Calculated properties

Ba3In2O6 in I4/mmm, +0.75% uniaxial strain along [100] by DFT (PBEsol) -> atomic volume 17 Å3/atom; vs measured: unstrained Ba3In2O6 (I4/mmm): volume 17.29 Å³/atom (diffraction)
Ti5Al in Cmmm, -1.6% biaxial strain in the (001) plane by DFT (r2SCAN) -> lattice parameter along the a axis 4.003 Å, cell length b 12.07 Å, lattice parameter c 4.128 Å, crystallographic density D_x 4.434 g/cc, avg. NN distance r_NN 2.829 Å, shortest bond length from Ti to its first coordination sphere 2.823 Å
Al6Si5 in R-3c, +1% uniaxial strain along [0001] by MVS -> calculated minimum vertical band gap 1.326 eV
Co3Pt intermetallic in I4/mmm, #139, uniaxial ε_[001] = -4.5%, ε_⊥ = 0 by MEAM (force field) -> energy relative to the unstrained structure 23.64 meV atom⁻¹, longitudinal stress in uniaxial tension (+) or compression (−) -13.88 GPa
CSi3Sn6 in I-4m2, #119, 2 GPa by DFT (PBEsol) (remark: doubtful) -> electronic DOS in a window of about ±0.2 eV centered on the Fermi energy 0.186 states/eV per atom
Nb2O5 in Pnma by hybrid DFT (HSE06) -> onset energy of strong light absorption (abs. coeff. 10/μm) 5.147 eV, reflectivity R(λ = 589 nm) 13.32 %, 589 nm refractive index 2.149, imaginary refractive index (589 nm) 0.000, 193 nm refractive index 2.646, imaginary refractive index (193 nm) 1.339; vs measured: Nb2O5 (B, C2/c): refractive index 2.64 (at 632.8 nm)
CuPt-ordered AsGa2P, 1.5 GPa by DFT (PBEsol) -> m_e* 0.11 mₑ
ScZr5Co6 intermetallic in Immm, #71, non-spin-polarized by DFT (PBEsol) -> lattice parameter along the a axis 4.429 Å, cell length b 6.239 Å, lattice parameter c 13.28 Å, crystallographic density D_x 7.735 g/cc, avg. NN distance r_NN 2.689 Å
Sr2PdCoSi2 in P-4m2 by DFT (PBEsol) -> minimum optical phonon frequency ω_min at the Γ point (imaginary modes negative) 94.09 1/cm
anticotunnite magnesium germanide, +1.6% biaxial strain parallel to (001) by DFT-LDA -> atomic volume 20 Å3/atom
AgMnTe2 (silver manganese telluride) in R3m, #160 by BLYP (remark: not the ground state; doubtful: it includes the strain energy of another functional's geometry) -> E_f 0.0 eV per atom
C3Mn4O in R-3m, #166 by hybrid DFT (HSE06) -> magnetic moment 1.7 μ_B/atom
K2CdTiO4 in I-4 by G0W0+BSE -> E_B of the lowest-lying direct exciton 0.759 eV, energy of the first bright exciton 4.278 eV, index of refraction at 589 nm (excitons included) 1.940
Pd2CuSn intermetallic in P4/mmm, #123 by DFT (PBEsol) -> minimum optical phonon frequency ω_min at the Γ point (imaginary modes negative) 89.87 1/cm
cobalt pyrophosphate in P2_1/c, #14 by LAK -> magnetic moment 0.5 μ_B/atom
Ce4Pt3Au intermetallic in Pmm2, #25, constrained to the La4Pt3Au lattice by LDA+SOC -> electronic DOS in a window of about ±0.2 eV centered on the Fermi energy 4.460 states/eV per atom, largest atomic spin magnetic moment 0.554 μ_B, maximum absolute local orbital moment 0.661 μ_B
CuMo8 intermetallic in I4/mmm, #139 by PET-OMAD-S (machine-learned potential) -> atomic volume 15 Å3/atom
Pt2CuGa intermetallic in P4/mmm, #123 by DFT (r2SCAN) -> electronic DOS in a window of about ±0.2 eV centered on the Fermi energy 0.195 states/eV per atom
In3ScSe4Te2 in Cm, #8 by HSE06+D3(BJ) -> calculated bandgap 0.5 eV
W6Cu7 intermetallic in R-3m, #166 by PET-OMat-S (machine-learned potential) -> E_f 0.3 eV per atom
CoPt2Cu2 intermetallic in P-3m1, #164 by DFT (r2SCAN) -> magnetic moment 0.5 μ_B/atom
Pt2S3Se5W2 in Pm, #6 by rev-vdW-DF2 -> E_f -0.4 eV per atom
cubic Mn3Ga in Fm-3m, +3% biaxial strain in the (111) plane, other dimensions held by PBEsol+DMFT -> maximum dynamically screened moment of a d shell in the paramagnetic state 2.610 μ_B, max. instantaneous d moment 3.032 μ_B
ScMnGe (scandium manganese germanide) in I4/mmm, #139 by r2SCAN+rVV10 -> magnetic moment 1.3 μ_B/atom
cadmium metagermanate in R-3c, #167 by r2SCAN+D3(BJ) -> m_h* (harmonic average over directions) 1.933 mₑ
Y3Pd2In3 intermetallic in P-62m, #189, ε_biax = -2.4% in the (0001) plane, all other strains zero by HSEsol -> electronic DOS in a window of about ±0.2 eV centered on the Fermi energy 0.474 states/eV per atom, energy relative to the unstrained structure 17.38 meV atom⁻¹, half-trace of the in-plane stress tensor (compression negative) -5.559 GPa
VRh in P4/mmm, at 9 GPa by AM05 -> atomic volume 13 Å3/atom; vs measured: VRh (P4/mmm) at ambient pressure: volume 13.58 Å³/atom (diffraction)
C6H6In2F2O4 in P-1, #2, 2 GPa by r2SCAN+D3(BJ) -> m_e* 0.91 mₑ
AsGa3N2 in R32, #155 by HSE12s -> m_e* 0.25 mₑ
PbHgS2 in P4/mmm by r2SCAN+SOC -> electronic DOS in a window of about ±0.2 eV centered on the Fermi energy 0.212 states/eV per atom, ⟨v_F⟩ 7.154 10⁵ m/s
Mn2CoAl3 intermetallic in P4/mmm, #123, +3% biaxial strain parallel to (001) by DFT (PBEsol) -> strain perpendicular to the (001) plane -6.384 %
FeO6Sb2 in P-31m, #162 by DFT (PBEsol) -> E_f -1.3 eV per atom